compound  space group  method  remark  E_form [eV atom⁻¹]  experimental value
Ta2Te  P4/nmm, #129  DFT (LDA)  doubtful: it includes the strain energy of another functional's geometry  -0.21  -
potassium cadmium trichloride  Pm-3m, #221  optB88-vdW  -  -1.70  KCdCl3 (Pnma): formation enthalpy -844.7 kJ/mol (298 K, quoted from Glushko's handbook)
CoMnP  P-62m, #189  DFT-PBE  -  -0.63  -
ferroåkermanite (FeCa2Si2O7)  -  PBE+U  -  -3.10  -
LuHf  P-6m2, #187  DFT-PBEsol  -  -0.01  -
Hg2P3  C2/m, #12  SevenNet-0 (machine-learned potential)  doubtful: it relaxed to a cell whose proportions differ from the given one's by over 8%  0.04  -
GePdO2  Imma  MACE-MPA-0 (machine-learned potential)  doubtful: it relaxed to a cell whose proportions differ from the given one's by over 8%  -0.93  -
Sn8AuAg  C222, #21  WC  -  -0.06  -